Crystal	Symmetry	Functional	Volume [Å³ per atom]	expt.
SnCdSeTe	R3m	PET-MAD-S 1.6 (machine-learned potential)	27.8	-
Ti<sub>2</sub>GeSi<sub>3</sub>	P2/c	PET-OMAD-S (machine-learned potential)	14.2	-
In<sub>3</sub>PAs<sub>2</sub>	Pmm2	r2SCAN	27.5	-
KIn3	Fm-3m	TPSS	28.6	-
GaAl<sub>3</sub>P<sub>4</sub>	Cc	PBEsol	20.4	-
palladium	Fm-3m	PBEsol	14.5	volume 14.71 Å³/atom (diffraction)
AuCuAl<sub>2</sub>	P2<sub>1</sub>/m	PET-MAD-S 1.6 (machine-learned potential)	15.6	-
Ge<sub>3</sub>Sn	Cm	PBEsol	25.7	-
antimony(III) sulfide	C2/m	SevenNet-0+D3(BJ) (machine-learned potential)	23.1	Sb2S3 (Pnma): volume 24.37 Å³/atom (diffraction)
hafnium titanate	P2<sub>1</sub>/m	PBEsol	10.5	-
tungsten sulfoselenide	C2/m	r2SCAN+D3(BJ)	19.3	-
Mg<sub>4</sub>ZnO<sub>5</sub>	R-3m	PBE	9.7	-